{"formula": "monoclinic digallium trisulfide", "lab value": "band gap = 3.05 eV (monoclinic, single crystal, 300 K, thermoreflectance)", "xc": "r2SCAN+rVV10", "calculated minimum vertical band gap [eV]": 2.336}
{"formula": "beta-LiAl", "sg": "Fd-3m", "case": "+1% uniaxial strain along [001]", "xc": "PBE+D3(BJ)", "DOS within ~0.2 eV of EF [states/eV per atom]": 0.155, "mean Fermi velocity ⟨vF⟩ [10⁵ m/s]": 5.772, "strain energy [meV/atom]": 0.187, "axial stress under uniaxial loading (tensile positive) [GPa]": 0.443}
{"formula": "LaCsCl4", "sg": "R-3m", "case": "at p = 3 GPa", "xc": "SevenNet-0 (machine-learned potential)", "mean atomic volume [Å3/atom]": 31.1}
{"formula": "selenium disulphide", "sg": "C2", "case": "at p = 1 GPa", "xc": "PBE+D3(BJ)", "remark": "doubtful", "directionally averaged hole effective mass (harmonic mean) [m_e]": 0.475}
{"formula": "NbTaPdTe6", "case": "two-dimensional structure", "xc": "LDA", "work function Φ [eV]": 4.79}
{"formula": "ZrHf2Se5Te", "sg": "Cm", "case": "under biaxial strain of -3% in the (100) plane", "xc": "PBE+D3(BJ)", "strain energy [meV/atom]": 10.45, "avg. in-plane stress (+ = tension) [GPa]": -2.247}
{"formula": "Zr3HfO8", "sg": "P-4m2", "xc": "PBE0@PBE", "calculated minimum vertical band gap [eV]": 6.865}
{"formula": "Hf4S7Se", "sg": "P3m1", "case": "under biaxial strain of -2.25% in the (0001) plane", "xc": "GW (G0W0 from PBE)", "calculated minimum vertical band gap [eV]": 1.407}
{"formula": "BST 50/50", "sg": "P4mm", "case": "under biaxial strain of +1.6% in the (001) plane", "lab value": "Ba0.5Sr0.5TiO3 (alloy, Pm-3m): optical gap = 3.96 eV (film)", "xc": "LDA+SOC", "calculated band gap [eV]": 1.71}
{"formula": "hafnium zirconate", "sg": "I41/a", "case": "+3% biaxial strain in (001), no Poisson relaxation", "xc": "TPSS", "remark": "doubtful", "directionally averaged hole effective mass (harmonic mean) [m_e]": 1.392}
{"formula": "GaAl3P4", "sg": "P-43m", "case": "under biaxial strain of -0.8% in the (111) plane", "xc": "r2SCAN+D4", "directionally averaged hole effective mass (harmonic mean) [m_e]": 0.332}
{"formula": "AgCu3Co2Sn2", "sg": "Amm2", "xc": "PBEsol", "mean atomic volume [Å3/atom]": 14.0}